PET-OMat-S (machine-learned potential) predicts that NaSr2AcTe2Se2 (space group P2/m) has an atomic volume of 34.2 A^3/atom. r²SCAN+D3(BJ) gives Hf₂Zr₂S₃Se₅ (space group P3m1) (+3% biaxial strain in the (0001) plane, other dimensions held) a lowest zone-centre optic mode frequency (negative when imaginary) of 13.42 cm-1. r2SCAN gives ordered Na₀.₂₅Li₀.₇₅Cl (space group Imm2) an atomic volume of 21.5 A^3/atom. PBEsol predicts that Rb2ZnH4 (space group I4/mmm) (remark: doubtful) has a harmonic mean of the directional hole effective masses of 0.499 m_0. HSE06 gives Ta5Mo3 (space group Cmmm) a theoretical E_gap of 0.00 eV. PBEsol gives FrRbTiCl₆ (space group F-43m) a ΔE_f of -1.89 eV/atom. PBEsol predicts that LaCoRh (space group Imma) (remark: not the ground state) has a lowest zone-centre optic mode frequency (negative when imaginary) of 89.41 cm-1. SCAN gives SrPtAs (space group P-6m2) a ΔE_f of -1.23 eV/atom. MACE-MPA-0 (machine-learned potential) gives NbIrCuPt (space group Pmmm) a B_0 of 255 GPa. r²SCAN+D3(BJ) predicts that La₂InSbTe₆ (space group Cm) has a ΔE_f of -0.96 eV/atom. PBEsol predicts that MgCuGa (space group I4mm) (remark: without LO-TO splitting) has a highest phonon wavenumber at q = 0 (without LO–TO splitting) of 260 cm-1. TM predicts that PbZnSSe (space group P3m1) has an electron effective mass m* of 0.20 m_0. r²SCANh predicts that InGeSbSe4 (space group R3m) (+6.75% shear strain between [11-20] and [0001]) has a theoretical min. direct gap of 0.377 eV. PBEsol gives Tl₂NaInF₆ (space group I4/m) a harmonic mean of the directional hole effective masses of 2.198 m_0. r2SCAN predicts that AuCu₄In (space group F-43m) has a density of states within about 0.2 eV of the Fermi energy of 0.359 states/eV per atom, a direction-averaged ω_p of 7.040 eV and a direction-averaged ρλ of 9.518 10⁻¹⁶ Ω m². r2SCAN gives YScGe2O7 (space group C2) a theoretical E_gap of 4.82 eV. LAK predicts that Y₂Mn₂FeCoGe₄ (space group C222) has a density of states within about 0.4 eV of the Fermi energy of 0.455 states/eV per atom, a spin polarization near the Fermi level of -26.40 % and a maximum site-projected spin moment of 3.613 Bohr magnetons. PBEsol gives Ga2Al2BN5 (space group Imm2) (remark: without LO-TO splitting) a highest phonon wavenumber at q = 0 (without LO–TO splitting) of 945 cm-1. PBEsol+D3 predicts that RbPbTlBr6 (space group P312) (+0.75% biaxial strain in the (11-20) plane) (remark: doubtful: it relaxed to a cell whose proportions differ from the given one's by over 8%) has an atomic volume of 35.9 A^3/atom. sX-LDA predicts that NaMoCl6 (space group R-3) (+1% uniaxial strain along [0001]) has a net magnetic moment μ of 0.12 μB per atom. PET-OMAD-S (machine-learned potential) predicts that ZrIrBi (space group F-43m) (remark: without LO-TO splitting) has a highest phonon wavenumber at q = 0 (without LO–TO splitting) of 175 cm-1. vdW-DF3-opt1 predicts that CaC₂-III (space group C2/m) has an atomic volume of 15.6 A^3/atom. When CaC2 (P-1) is measured, the volume is 16.32 Å³/atom (diffraction). PBEsol gives CsLuScF7 (space group Amm2) an atomic volume of 15.7 A^3/atom. AM05 gives Sc3S2 (space group R-3m) (+2.25% shear strain between [11-20] and [0001]) a density of states within about 0.2 eV of the Fermi energy of 0.964 states/eV per atom. PBEsol gives Ti2GeO (space group R-3m) a (ρλ)_c of 14.08 10⁻¹⁶ Ω m². PBEsol predicts that ordered Ba₀.₅Sr₀.₅O₂ (space group Pmmn) (2 + 2 superlattice) has an average electronic part of the relative permittivity of 3.390 and a n_∞ (orientational average) of 1.841. rMS-RPBEl predicts that Co7Al (space group Fm-3m) has an atomic volume of 11.2 A^3/atom. r2SCAN predicts that AlB₄N₅ (space group I-4) (+4.5% biaxial strain in the (001) plane) has an atomic volume of 7.1 A^3/atom. r2SCAN gives TaIrCu (space group Cmcm) a ρ of 15.96 g/cm³, a mean nearest-neighbour (NN) spacing of 2.563 Å, an a-axis lattice constant of 4.224 Å, a b-axis lattice constant of 8.744 Å, a c lattice constant of 4.920 Å and a mean Ta-site bond distance (CN = 15) of 2.962 Å. SCAN0 predicts that α-HgS (+1.6% biaxial strain in the (11-20) plane, other dimensions held) has a theoretical E_gap of 3.27 eV. As measured, unstrained HgS (P3121) has a band gap of 2.0 eV (red form). LDA gives rhombohedral BaTiO₃ (space group R3m) (at 10 GPa) an atomic volume of 11.7 A^3/atom. Measurements on BaTiO3 (R3m) at ambient pressure find a volume of 12.84 Å³/atom (diffraction). r²SCAN+D3(BJ) predicts that LaFBr2 (space group P63/mmc) (+0.75% uniaxial strain along [11-20]) has an atomic volume of 27.0 A^3/atom.